Computed values

- (001) scheelite-type hafnium germanate surface, d_slab = 10.4 Å: HSE06@PBE computed minimum direct band gap 5.803 eV
- NaAlTe2 (space group Amm2), I-for-Te substitution (4-fold site), sublattice concentration 1/18: PBE+D3(BJ) substitution energy -0.24 eV
- delta′-NbN (space group P63/mmc), (10-10) surface, 7.7 Å film: PBE work function 3.06 eV; vs expt.: NbN (phase not stated): work function 3.92 eV
- SnSiO4 (space group P2_1): MS2 (remark: doubtful: it includes the strain energy of another functional's geometry) formation energy -2.19 eV atom⁻¹
- table salt, (001) slab, thickness ≈ 14 Å, K substituted for the outermost Na: HSE06@PBE conduction band minimum below the vacuum level 0.71 eV
- (010) hafnium orthosilicate surface (space group Cmmm), d_slab = 9.8 Å: HSE06@PBE computed minimum direct band gap 3.152 eV
- orthorhombic Sb2Se3 (space group Pnma): rev-vdW-DF2 average volume per atom 27.4 Å^3/atom; vs expt.: volume 27.09 Å³/atom (diffraction)
- L21 LuAu2In: PBEsol D(E) averaged from about 0.4 eV below to about 0.4 eV above EF 0.388 states/eV per atom
- (10-10) hexagonal Laves phase TaCr2 surface, d_slab = 8.4 Å: PBEsol (remark: doubtful) mean nearest-neighbour distance 2.446 Å, extent of the slab's atomic coordinates along the surface normal 6.932 Å, minimum distance between any two atoms 2.203 Å
- (100) Si2CGe surface (space group P-4m2), d_slab = 15.6 Å: PBE+D3(BJ) work function 4.24 eV
- titania (space group Fd-3m): PBE a 8.404 Å
- Mg14SiBi (space group Amm2), neutral Mg vacancy (site 6 of 7), 32-atom cell, from the pure elements: MACE-MPA-0 (machine-learned potential) E_f 0.25 eV
- V3Cr (space group Fm-3m): r2SCAN a 5.877 Å
- Pt7PdGeSi7 (space group Pm), neutral vacant Si site (site 4 of 5), 32 atoms per supercell: SCAN D(E) averaged from about 0.4 eV below to about 0.4 eV above EF 0.227 states/eV per atom
- (010) Ge5STe4 surface (space group Cm), d_slab = 8.1 Å: LDA IP 4.85 eV
- (100) SnGeO4 surface (space group P-42_1m), d_slab = 4.6 Å: LDA computed minimum direct band gap 2.570 eV
- Cd3SSeTe (space group P1), As substituting for Te (site 1 of 2), 1 in 4: PBEsol+D3 (remark: doubtful: the moment doesn't fit the electron count, so bands are partly filled on this k-mesh) computed occupied-unoccupied gap 0.000 eV
- (10-10) HfZr2N3 surface (space group P-3m1), d_slab = 11.1 Å: PBEsol D(E) averaged from about 0.2 eV below to about 0.2 eV above EF 0.389 states/eV per atom
- (110) zirconium disilicide surface (space group Fddd), d_slab = 8.8 Å: PBE E_surf 1.98 J/m^2
- WSeTe (space group Pnnm): GLLB-SC hole eff. mass (directional harmonic avg.) 0.515 m₀
- FeMn (space group Pm-3m): LDA magnetization M 1.43 μ_B/atom
- C40 tantalum digermanide: AM05 D(E) averaged from about 0.4 eV below to about 0.4 eV above EF 0.328 states/eV per atom
- (001) orthorhombic lead(II) fluoride surface, d_slab = 3.8 Å: HSE06@PBE computed energy gap 5.75 eV; vs expt.: bulk PbF2 (cubic, Fm-3m): band gap 5.0 eV
- Ta4N5 (space group I4/m), neutral N self-interstitial, Ta-rich limit, 36-atom supercell: r2SCAN E_f 4.61 eV
- GaTaTe4 (space group P2/m): PBE+D3(BJ) average volume per atom 27.2 Å^3/atom
- aluminium phosphide, (110) slab, thickness ≈ 10 Å, Sb substituted for the outermost P: PBEsol work function 4.36 eV
- InCuGa2O4 (space group P-6m2), Hg-for-Ga substitution, sublattice concentration 1/8: PBEsol a 3.044 Å, c 12.25 Å, mean dopant-site bond length (CN = 6) 2.234 Å, ΔV/V (per-atom volumes) 4.050 %
- (111) L12 VPt3 surface, d_slab = 13.6 Å: PBE mean nearest-neighbour distance 2.686 Å, extent of the slab's atomic coordinates along the surface normal 11.32 Å, minimum distance between any two atoms 2.597 Å
- (110) LiPd2Sn surface (space group Fm-3m), d_slab = 9.0 Å: PBE E_surf 0.84 J/m^2
- TiNbO4 (space group I-4m2): PBEsol (remark: doubtful) D(E) averaged from about 0.4 eV below to about 0.4 eV above EF 0.521 states/eV per atom, electron spin polarization in an energy window around EF 49.48 %
- lead metasilicate (space group Pm-3m), neutral antisite Si on the Pb sublattice, 40 atoms per supercell: HSE06@PBE computed maximum gap around the Fermi energy 2.809 eV, computed occupied-unoccupied gap 2.809 eV
- AgCuNiSn (space group Pmn2_1): MACE-MPA-0 (machine-learned potential) Voigt–Reuss–Hill shear modulus 24.50 GPa, isotropic Young's modulus in the Voigt–Reuss–Hill (VRH) scheme 68.20 GPa, Voigt-Reuss-Hill Poisson ratio ν_VRH 0.392, longitudinal wave velocity of the polycrystalline aggregate 3.831 km s⁻¹, transverse acoustic velocity vT in polycrystalline form 1.614 km s⁻¹, Debye temperature from elastic constants 218.4 K